First-principles data

According to LDA, Rb2CdF2Cl2(100) surface (I4/mmm, tetragonal) (thickness t = 6.9 Å) has an electron affinity of 2.60 eV. According to HSE06+D3(BJ), GaTe (R-3m, rhombohedral) has a volume of 28.9 Å³ per atom. Measurements on GaTe (C2/m) find a volume of 29.94 Å³/atom (diffraction). According to GAM, Ta2S3(110) surface (P2_1/m, monoclinic) (thickness t = 11.4 Å) has an ionization potential of 3.48 eV. At the r2SCAN level, CoNi4Cu3(11-20) surface (P3m1, trigonal) (thickness t = 6.2 Å) (remark: doubtful: it includes the strain energy of another functional's geometry) shows a surface energy of 2.20 J/m². At the r2SCAN level, GaAl2BP4 (P3m1, trigonal) shows a formation energy of -0.41 eV per atom. At the r2SCAN level, a neutral Au vacancy in Ti3Ru2Au (P4/mmm) (24-atom cell, from the pure elements) shows a formation energy of 1.78 eV. At the MACE-MPA-0 (machine-learned potential) level, an arsenic dopant on a bismuth site (As_Bi) in NiBi2 (Pa-3, cubic) (1/16 substitution) shows a substitution energy of -0.16 eV. At the DD-RSH-CAM level, a neutral tellurium monovacancy (V_Te) in Rb5NaO2Te (P4/mmm, tetragonal) (supercell size: 36 atoms) shows a theoretical widest gap near the Fermi level of 1.478 eV, a net spin moment of the cell of 0.000 μB and a largest spin moment on one atom of 0.000 μB.